DFT results

AgGaCl5 [C2] was studied in r²SCAN+rVV10, where its calculated VBM–CBM gap equals 0.0 eV.

Within hybrid DFT (HSE06), LiNb3O8 [P-62m] is found to have an average volume per atom of 11 A^3/atom. Measurements on LiNb3O8 (P21/c) find a volume of 11.39 Å³/atom (diffraction).